DFT results

Compound  Space group  System  Functional  Remark  Result  experimental value
Ba2SrCaSe3S  C2/m, monoclinic  C2/m order with 42% unlike pairs  TPSSh  doubtful: it includes the strain energy of another functional's geometry  energy relative to the Pm order -0.045 meV/atom  -
TiGeO4  I-4  -  PBEsol  -  elastic constant C33 39.90 GPa; elastic constant C44 4.16 GPa; Poisson's ratio (Hill average) 0.155; longitudinal speed of sound in a polycrystal 3.056 km/s; elastic Debye temperature 232.8 K  -
D03 Fe3Al  -  +1.5% uniaxial strain along [110]  LDA  -  volume 10.9 Å³ per atom  -
MgZr2ScRu2  P4/mmm, tetragonal  -  v2-sregTM  -  density of states within about 0.4 eV of the Fermi level 0.595 states/eV per atom  -
TaNb3N4  Pmm2, orthorhombic  -  r²SCAN  -  density of states within about 0.4 eV of the Fermi level 0.186 states/eV per atom  -
FePd3Ni4  Immm, orthorhombic  -  EAM (force field)  without LO-TO splitting  highest zone-center phonon frequency 260 cm⁻¹  -
ZrW2S4Se2  P-3m1, trigonal  -  rev-vdW-DF2  -  density of states within about 0.2 eV of the Fermi level 0.297 states/eV per atom  -
MoReS4  -  sheet, +4.5% biaxial strain in its plane  LDA  -  density of states within about 0.2 eV of the Fermi level 0.378 states/eV per atom  -
Cr4Co2CAs  P-3m1, trigonal  -  r²SCAN  -  density of states within about 0.2 eV of the Fermi level 1.037 states/eV per atom; shear modulus (Hill average) 69.46 GPa; Young's modulus (Hill average) 189.2 GPa; elastic constant C11 291.5 GPa; elastic constant C12 200.6 GPa; elastic constant C13 166.9 GPa  -
HfNbCoSi2  C2/m, monoclinic  -  PET-OMat-S (machine-learned potential)  -  shear modulus (Hill average) 95.41 GPa; Young's modulus (Hill average) 243.5 GPa; Poisson's ratio (Hill average) 0.276; longitudinal speed of sound in a polycrystal 5.990 km/s; transverse speed of sound in a polycrystal 3.333 km/s; elastic Debye temperature 448.6 K  -
Cu3AuAg2Zn8  Pm, monoclinic  -  PET-MAD-S 1.6 (machine-learned potential)  doubtful: the cell's symmetry or starting geometry may have kept it from a lower structure  volume 14.7 Å³ per atom  -
WMoRuCo5  C2, monoclinic  -  PBEsol  -  density of states within about 0.4 eV of the Fermi level 0.898 states/eV per atom  -
Zr3Ta3In2  I4mm, tetragonal  on the lattice of Ta3Nb3In2  AM05  -  computed band gap 0.00 eV  -
TiSn3S4Se4  Pm, monoclinic  +1.5% uniaxial strain along [010]  r2SCAN+rVV10  -  energy relative to the unstrained cell 1.503 meV/atom; uniaxial stress, positive in tension 1.496 GPa  -
MgZr2Pt4Zn  R-3m  R-3m order with 50% unlike pairs  HSEsol  -  computed band gap 0.00 eV  -
SrAg2Si2  I4/mmm  +2% biaxial strain in the (001) plane, other dimensions held  r2SCAN+D3(BJ)  -  computed band gap 0.00 eV  -
RaCrS2  P4/nmm, tetragonal  -  PBEsol  -  bulk modulus 57 GPa  -
Co2NiGa  P4/mmm, tetragonal  -  PBEsol+DMFT  -  largest lasting moment of a d shell in the paramagnet 0.982 μB; largest instantaneous moment of a d shell 1.635 μB; mass enhancement of the quasiparticles 2.636  -
CuNbO3  R-3, rhombohedral  -  PBEsol  -  formation energy -1.93 eV per atom  -
Hf4Ta4MnRu7  P-43m, cubic  -  HSE06  doubtful: it includes the strain energy of another functional's geometry  formation energy -0.60 eV per atom  -
Na2ThSb2  P-3m1  -  r²SCAN  -  mean electron effective mass 0.64 electron masses  -
Ag3PS4  I-42m, tetragonal  -  GW (G0W0@HSE06)  -  computed smallest direct gap 2.742 eV  Ag3PS4 (Pmn21): band gap 2.43 eV (powder, diffuse reflectance)
AsOF  P21, monoclinic  started as P1  rev-vdW-DF2  -  formation energy -1.70 eV per atom  -
PuSb  P63/mmc, hexagonal  -  MACE-MPA-0 (machine-learned potential)  without LO-TO splitting  highest zone-center phonon frequency 125 cm⁻¹  -
Au4In3Sn3Sb2  R3m, rhombohedral  -  PET-OMAD-S (machine-learned potential)  -  lowest optical phonon at the zone centre (negative if imaginary) 12.49 cm⁻¹  -
CsGeTaS5  P-1  +2.4% biaxial strain in the (001) plane  PBEsol  doubtful  mean electron effective mass 0.54 electron masses  -
ZnTe  P63mc, hexagonal  -  HSE06@PBE  -  computed smallest direct gap 2.108 eV  ZnTe (zincblende, F-43m): band gap 2.3 eV
TlNaBi2Ti4O12  Amm2, orthorhombic  -  HSE06  -  volume 13.5 Å³ per atom  -
delafossite CuGaO2  -  +1.12% shear strain between [1-100] and [0001]  PBEsol+D3  -  energy relative to the unstrained cell 0.107 meV/atom; shear stress 0.261 GPa  -
V8Zn  I4/mmm, tetragonal  -0.5% uniaxial strain along [100]  r²SCAN  -  volume 13.4 Å³ per atom  -
Ga2BPAs2  Imm2, orthorhombic  +3% biaxial strain in the (001) plane, other dimensions held  TASK  -  mean electron effective mass 0.28 electron masses  -
thortveitite-type In2Ge2O7  -  -  PBEsol  -  formation energy -1.71 eV per atom  -